DFT results

AlB2-type ZrB2 (space group P6/mmm), -3.6% biaxial strain in the (0001) plane by GGA-PBE (remark: without LO-TO splitting) → top optical phonon 899 cm⁻¹
trigonal AlScO₃ (aluminum scandium oxide) (space group P3m1, trigonal) by MACE-MPA-0 (machine-learned potential) (remark: without LO-TO splitting) → top optical phonon 723 cm⁻¹
rhombohedral ordered Zn₀.₅Hg₀.₅S₀.₅Te₀.₅ (space group R3m, rhombohedral) by GGA-PBE (remark: without LO-TO splitting) → top optical phonon 274 cm⁻¹
WSeTe, sheet by PET-OMat-S (machine-learned potential) (remark: without LO-TO splitting) → top optical phonon 276 cm⁻¹
monoclinic Zn₃GeSSe₂Te (space group Pm, monoclinic) by PET-OMAD-S (machine-learned potential) (remark: without LO-TO splitting) → top optical phonon 308 cm⁻¹
C15 Laves phase BaPd₂ (space group Fd3̄m, cubic) by PET-OMat-S (machine-learned potential) (remark: without LO-TO splitting) → top optical phonon 165 cm⁻¹
orthorhombic Zr₂TiVSi₄ (zirconium titanium vanadium silicide) (space group Pmm2, orthorhombic) by MACE-MPA-0 (machine-learned potential) (remark: without LO-TO splitting) → top optical phonon 361 cm⁻¹
cubic intermetallic CoCu₂ (space group Fm3̄m, cubic) by DFT-LDA (remark: without LO-TO splitting) → top optical phonon 275 cm⁻¹
ZrSi3C4 (space group P3m1) by GFN1-xTB (tight binding) (remark: without LO-TO splitting) → top optical phonon 821 cm⁻¹
monoclinic HfSSe (space group P2₁/m, monoclinic), uniaxial strain ε = +0.8% along [001] by SevenNet-l3i5+D3(BJ) (machine-learned potential) (remark: without LO-TO splitting) → top optical phonon 314 cm⁻¹
zinc-blende CdTe (space group F-43m), -1% biaxial strain in the (001) plane by GGA-PBEsol (remark: without LO-TO splitting) → top optical phonon 145 cm⁻¹ [experiment: unstrained CdTe (F-43m): highest zone-centre phonon = 141 cm⁻¹ (Raman scattering)]
CaF2-type nickel disilicide by GFN1-xTB (tight binding) (remark: without LO-TO splitting) → top optical phonon 185 cm⁻¹
trigonal PbSi₅Ge₆ (space group P3m1, trigonal) by PET-OMat-S (machine-learned potential) (remark: without LO-TO splitting) → top optical phonon 390 cm⁻¹
cubic ordered Ge₀.₁₂₅Si₀.₈₇₅ (space group P4̄3m, cubic) by GGA-PBE (remark: without LO-TO splitting) → top optical phonon 491 cm⁻¹
hexagonal ZrMoN₂ (zirconium molybdenum nitride) (space group P6̄m2, hexagonal) by GGA-PBEsol (remark: without LO-TO splitting) → top optical phonon 610 cm⁻¹
tetragonal ordered Hf₀.₂Zr₀.₈N (space group I4/m, tetragonal) by revPBE (remark: without LO-TO splitting) → top optical phonon 486 cm⁻¹
beta-yttrium disilicate, uniaxial strain ε = +1.5% along [010] by MACE-MPA-0 (machine-learned potential) (remark: without LO-TO splitting) → top optical phonon 1036 cm⁻¹
orthorhombic LiH₂OCl (space group Cmcm, orthorhombic), under biaxial strain of -0.75% in the (100) plane by PET-OMat-S (machine-learned potential) (remark: without LO-TO splitting) → top optical phonon 3396 cm⁻¹
rhombohedral ordered ScIn₀.₅Al₀.₅O₃ (space group R3, rhombohedral) by r2SCAN meta-GGA (remark: without LO-TO splitting) → top optical phonon 662 cm⁻¹
tetragonal TaSi₂ (tantalum disilicide) (space group I4/mmm, tetragonal), using the ZrSi₂ cell parameters by r2SCAN meta-GGA (remark: without LO-TO splitting) → top optical phonon 224 cm⁻¹
orthorhombic Sc₂NbVMg₄Sb₄ (space group C222, orthorhombic) by PET-OMat-S (machine-learned potential) (remark: without LO-TO splitting) → top optical phonon 316 cm⁻¹
rhombohedral TiNb₆N₇ (titanium niobium nitride) (space group R3̄m, rhombohedral) by PET-OMat-S (machine-learned potential) (remark: without LO-TO splitting) → top optical phonon 518 cm⁻¹
orthorhombic intermetallic WRe (space group Cmmm, orthorhombic) by GGA-PBEsol (remark: without LO-TO splitting) → top optical phonon 205 cm⁻¹
tetragonal intermetallic MnPt₂Ni₉ (space group P4/mmm, tetragonal) by PET-OMat-S (machine-learned potential) (remark: without LO-TO splitting) → top optical phonon 272 cm⁻¹
antifluorite magnesium stannide (space group Fm3̄m, cubic) by r2SCAN meta-GGA (remark: without LO-TO splitting) → top optical phonon 224 cm⁻¹ [experiment: highest zone-centre phonon = 221 cm⁻¹ (antifluorite, ceramic, 300 K, Raman spectroscopy)]
trigonal intermetallic PtNiAl (space group P3m1, trigonal) by PET-OMat-S (machine-learned potential) (remark: without LO-TO splitting) → top optical phonon 366 cm⁻¹
rhombohedral ordered Hf₀.₆Zr₀.₄N (space group R3̄m, rhombohedral) by MACE-MPA-0 (machine-learned potential) (remark: without LO-TO splitting) → top optical phonon 476 cm⁻¹
rhombohedral AgCrSe₂ (silver chromium diselenide) (space group R3m, rhombohedral) by DFT-LDA (remark: without LO-TO splitting) → top optical phonon 282 cm⁻¹ [experiment: highest zone-centre phonon = 263.7 cm⁻¹ (single crystal, in the basal plane, 14 K, infrared reflectivity)]
cubic intermetallic LaAg (space group Pm3̄m, cubic) by r2SCAN meta-GGA (remark: without LO-TO splitting) → top optical phonon 96 cm⁻¹
hexagonal PbS (lead sulfide) (space group P6₃mc, hexagonal) by DFT-LDA (remark: without LO-TO splitting) → top optical phonon 246 cm⁻¹ [experiment: PbS (Fm-3m): highest zone-centre phonon = 65 cm⁻¹ (at 300 K)]
rhombohedral ordered Ga₀.₅Al₀.₅P (space group R3m, rhombohedral), under biaxial strain of -3.6% in the (0001) plane by GGA-PBEsol (remark: without LO-TO splitting) → top optical phonon 470 cm⁻¹
2H-molybdenum ditelluride (space group P6₃/mmc, hexagonal), 0.5 GPa by DFT-LDA (remark: without LO-TO splitting) → top optical phonon 293 cm⁻¹ [experiment: MoTe2 (P63/mmc) at ambient pressure: highest zone-centre phonon = 290 cm⁻¹ (micro-Raman)]